Computed values

r²SCANh run on ScAl2P3 in Cmc21 finished: volume = 22.1 Å³ per atom
DFT (PBE) run on KInS2 in I-42d finished: ρ_calc = 2.98 g/cm³, signed distance to the hull of all other phases (positive above) = 26 meV atom⁻¹, cohesive energy E_c = 3.26 eV atom⁻¹
r2SCAN meta-GGA run on U5P2S3 in R-3m finished: volume = 22.2 Å³ per atom
r2SCAN meta-GGA run on Na2Cu2Si4O11 in P-1 finished: maximum on-site magnetic moment = 0.71 Bohr magnetons, volume magnetization μ_0M = 0.00 T, energy gain of the FM state over the most stable alternative spin configuration = -13 meV per magnetic atom
r2SCAN meta-GGA run on ZrCo2Si2 in I4/mmm finished: ρ_calc = 6.63 g/cm³, signed distance to the hull of all other phases (positive above) = -57 meV atom⁻¹, cohesive energy E_c = 5.64 eV atom⁻¹, DOS at the Fermi level = 0.41 per eV per atom
r2SCAN meta-GGA run on ZrOsSi in P-62m, no spin finished: ρ_calc = 10.75 g/cm³, cohesive energy E_c = 7.06 eV atom⁻¹, DOS at the Fermi level = 0.44 per eV per atom
r²SCAN+U run on CoTeO4 in I41md finished: calculated energy gap = 0.00 eV [experiment: CoTeO4 (dirutile-type monoclinic, P21/c): band gap 2.42 eV (optical absorption spectroscopy)]
r2SCAN meta-GGA run on U2Sc in P6/mmm finished: magnetization M = 0.00 Bohr magnetons per atom